In experiments on LiPO3 (P21/c), the volume is 11.91 Å³/atom (diffraction). Calculations on LiPO3 (space group Aem2) with r²SCAN0 yield a volume per atom of 12 Å^3/atom.

Calculations on Zn2Fe3CrO8 (space group R-3m, rhombohedral) with r²SCAN+U yield a crystal density of 5.33 g/cc and an energy relative to the most stable decomposition products of 0 meV/atom.

Calculations on cubic CsSnBr3 with PBE yield a formation energy of -1.2 eV per atom.

With r²SCAN+rVV10, we obtain for CrGe3Te2 (space group R-3m, rhombohedral) a crystal density of 5.80 g/cc, an atomisation energy per atom of 3.66 eV per atom and a density of states at the Fermi level of 0.134 per eV per atom.

With PBEsol, we obtain for LuRhGe (space group Pnma, orthorhombic) a total magnetic moment per atom of 0.0 μ_B/atom.

In the lab, LiIO3 (P63) shows a band gap of 4.37 eV (298 K). Calculations on LiIO3 (space group P63, hexagonal) with HSE06 yield a calculated band gap of 5.2 eV.

With r²SCAN+U+rVV10, we obtain for VOI2 (space group Imm2, orthorhombic) a formation energy of -1.2 eV per atom.

Calculations on GdRhAs (space group Pnma, orthorhombic) with r2SCAN yield a formation energy of -1.2 eV per atom.

With r²SCAN+U, we obtain for Ba4MnO5 (space group P-1) a largest site-resolved magnetic moment of 3.83 μ_B, a J_s of 0.00 T and an energy gain of the FM state over the most stable alternative spin configuration of -104.6 meV per magnetic atom.

Experiment gives InGaO3 (P63/mmc) a volume of 11.42 Å³/atom (diffraction). Calculations on hexagonal InGaO3 with HSE06 yield a volume per atom of 11 Å^3/atom.

Calculations on ordered HfBr0.5Cl2.5 (space group Amm2, orthorhombic) with HSE06+D3 yield a formation energy of -1.8 eV per atom.

Calculations on RbMnCl4 (space group R-3, rhombohedral) with r²SCAN+U+rVV10 yield a volume per atom of 27 Å^3/atom.

With r²SCAN+rVV10, we obtain for BaHg2ZnTe4 (space group I-42m, tetragonal) a total magnetic moment per atom of 0.0 μ_B/atom.

Calculations on Cs2KAcI6 (space group R3, rhombohedral) with r²SCAN+rVV10 yield a total magnetic moment per atom of 0.0 μ_B/atom.

With r²SCAN+rVV10, we obtain for ordered MoTe1.4Se0.6 (space group Cm, monoclinic) a total magnetic moment per atom of 0.0 μ_B/atom.

Calculations on NaB2F7 (space group Cm, monoclinic) with r2SCAN yield a crystal density of 2.05 g/cc and an atomisation energy per atom of 5.05 eV per atom.